Crystal; Symmetry; Case; experiment; Method; Remark; Result
trigonal ZrSnS3Se; #156; at 4.5 GPa; -; PBE+D3(BJ); -; "lattice constant a 3.605 angstrom; unit cell dimension c 11.10 angstrom; crystal density 5.118 g/cm3; average nearest-neighbor distance 2.559 angstrom; shortest center-to-vertex distance in the Se coordination polyhedron 2.662 angstrom; maximum first-shell bond length around selenium 2.662 angstrom"
hexagonal molybdenum phosphide (MoP); #187; -; -; r2SCAN meta-GGA; -; "electronic DOS in a window of about ±0.2 eV centered on the Fermi energy 0.376 states/eV per atom; average Fermi velocity 6.365 10⁵ m/s"
monoclinic intermetallic Fe3CoPdNi; #8; +2.4% uniaxial strain along [001], other dimensions held; -; DFT (PBEsol); -; magnetic moment 1.7 μ_B/atom
MoW3Se6Te2; -; sheet, +1% uniaxial strain in its plane, at right angles to a shortest lattice vector; -; DFT (PBE); doubtful; VBM depth below vacuum 4.8 eV
sulvanite-type copper tantalum sulfide; -; -; Cu3TaS4 (P-43m): refractive index = 2.45 (film, at 477 nm, optical interference fringes); r2SCAN meta-GGA; -; "one-third of the trace of the high-frequency dielectric tensor 5.998; long-wavelength index of refraction (isotropic average) 2.449; ne − no 0.000"
hexagonal ordered Sn0.5Ge0.5; #186; -; -; r2SCAN meta-GGA; -; bulk modulus B 55 GPa
trigonal ordered W0.5Mo0.5SSe; #156; -1% uniaxial strain along [11-20]; W0.5Mo0.5SSe (alloy, P63/mmc): optical gap = 1.74 eV (nanostructure, UV-Vis absorbance); HSE06@PBE; -; calculated Eg^dir 2.165 eV
ordered Sn0.5Ge0.5Se2; -; 2D sheet, on the lattice of SnGeS4; -; DFT (PBE); -; electron work function 5.1 eV
orthorhombic zirconium platinum silicide (ZrPtSi); #62; -; -; MACE-MPA-0 (machine-learned potential); -; wavenumber of the lowest-lying optical phonon at the Brillouin zone centre (negative if imaginary) 81.65 cm⁻¹
rhombohedral lithium titanium tungsten oxide (Li2TiWO6); #146; -; -; mBJ; -; calculated Eg^dir 3.745 eV
MnFeNi6; P4/mmm; +1.6% biaxial strain in the (001) plane, other dimensions held; -; DFT-LDA; -; "average nearest-neighbor distance 2.453 angstrom; shortest center-to-vertex distance in the Fe coordination polyhedron 2.442 angstrom; maximum first-shell bond length around iron 2.481 angstrom"
rhombohedral Ta3Al2C3Si2; #160; -; -; PET-OMAD-S (machine-learned potential); -; bulk modulus B 178 GPa